| Crystal | Symmetry | System | expt. | Theory | Remark | Result |
|---|---|---|---|---|---|---|
| cubic Au1 Ga1 Mg1 Y1 | F-43m | - | - | DFT-PBEsol | - | formation energy per atom -0.7 eV per atom |
| Ga2S2Se | Cc | -1% biaxial strain in the (001) plane | - | DFT-PBEsol | - | lowest zone-centre optic mode frequency (negative when imaginary) 59.80 cm⁻¹ |
| rhombohedral Rb1 S2 Y1 | R-3m | under an applied pressure of 1 GPa | - | DFT-PBEsol | - | ΔV/V_0 -2.028 % |
| orthorhombic Ga1 Hf3 Rh6 Zn2 | Immm | under an applied pressure of 10 GPa | - | DFT-PBEsol | - | V/N 14 Å³ per atom |
| cubic quicklime | F-43m | - | CaO (Fm-3m): volume = 13.92 Å³/atom (298 K, diffraction) | rigid-ion Morse (force field) | - | V/N 19 Å³ per atom |
| orthorhombic Cu2 O3 Sr1 | Pmmn | -1.5% axial strain in the [001] direction | - | DFT-PBEsol | - | largest Sr–ligand distance in the first coordination shell 2.606 Å; mean lateral strain ε_lat 0.133 % |
| rhombohedral As4 Cd3 Hg1 Sb4 | R3m | (0001) biaxial strain, ε = +1.5% | - | AM05 | doubtful | energy relative to the unstrained structure 2.489 meV atom⁻¹ |
| tetragonal B1 Ni1 Rh2 Y1 | P4/mmm | -1% axial strain in the [100] direction | - | PET-MAD-S 1.6 (machine-learned potential) | without LO-TO splitting | ω_max(Γ) 522 cm⁻¹ |
| Sn2Pb3Se6 | C2 | - | - | DFT-r2SCAN | - | mean bond length between the Pb site and its 6 nearest neighbours 3.091 Å |
| cubic Nb1 Ti1 V1 W1 | F-43m | under an applied pressure of 1.5 GPa | - | DFT-PBEsol | - | N(E) within ~0.2 eV of E_F 1.614 states/eV per atom; mean magnitude of the group velocity on the Fermi surface 3.952 10⁵ m/s |
| BaCdPt2In | F222 | - | - | HISS+SOC | - | N(E) within ~0.4 eV of E_F 0.395 states/eV per atom |
| rhombohedral In1 S1 Ti2 | R3m | - | - | DFT-r2SCAN | - | in-plane ρλ product 12.15 10⁻¹⁶ Ω m²; product of resistivity and electron mean free path along the c direction 33.16 10⁻¹⁶ Ω m² |
| tetragonal Co1 Fe1 Ge2 Sc1 | I-4m2 | -2.25% (001) biaxial strain, out-of-plane dimension fixed | - | DFT-PBEsol | - | lowest zone-centre optic mode frequency (negative when imaginary) 145.6 cm⁻¹ |
| orthorhombic As1 In4 P1 Sb2 | Pmm2 | under an applied pressure of 1.5 GPa | - | PET-OMat-S (machine-learned potential) | - | V/N 31 Å³ per atom |
| La2CdSi | Fm-3m | - | - | DFT-r2SCAN | - | λ_ep 0.559; electronic mean free path at T = 300 K 4.476 nm |
| cubic Ca3 Ga1 O1 | Pm-3m | - | - | TPSS | - | V/N 22 Å³ per atom |
| β-ZrSi | Cmcm | - | - | DFT-PBEsol | - | N(E) within ~0.2 eV of E_F 0.279 states/eV per atom; mean magnitude of the group velocity on the Fermi surface 4.996 10⁵ m/s; Hill shear modulus 97.34 GPa; E_VRH 240.7 GPa; isotropic Poisson ratio (VRH) 0.236; longitudinal acoustic velocity (polycrystalline average) 7.009 km/s |
| trigonal Hg3 S1 Se1 Te1 | P3m1 | - | - | DFT-PBEsol | - | formation energy per atom -0.2 eV per atom |
| orthorhombic barium orthosilicate | Fddd | - | Ba2SiO4 (Pnma): formation enthalpy = -544.8 kcal/mol | r2SCAN+D3(BJ)-ATM | - | formation energy per atom -3.2 eV per atom |
| CsGaSbH | P3m1 | - | - | SevenNet-l3i5+D3(BJ) (machine-learned potential) | - | bulk modulus 27 GPa |
| AgGa5S4Se4 | P-42m | - | - | BLYP | doubtful: the gap is so narrow that the bands may be inverted | m_e* 0.17 m0 |
| ScTiW | Imma | - | - | PET-OMat-S (machine-learned potential) | - | V/N 19 Å³ per atom |
| hexagonal tungsten disulphide | P63mc | lattice parameters set to SnS2 values | unstrained WS2 (layer-type, P63/mmc): band gap = 1.35 eV | MS-PBEl | - | calculated E_g 0.0 eV |
| cubic F6 Mg1 W1 | Fm-3m | - | - | DFT-r2SCAN | doubtful: the average over energy may be far from the value at the Fermi level itself, and can even change the other way | N(E) within ~0.2 eV of E_F 1.826 states/eV per atom |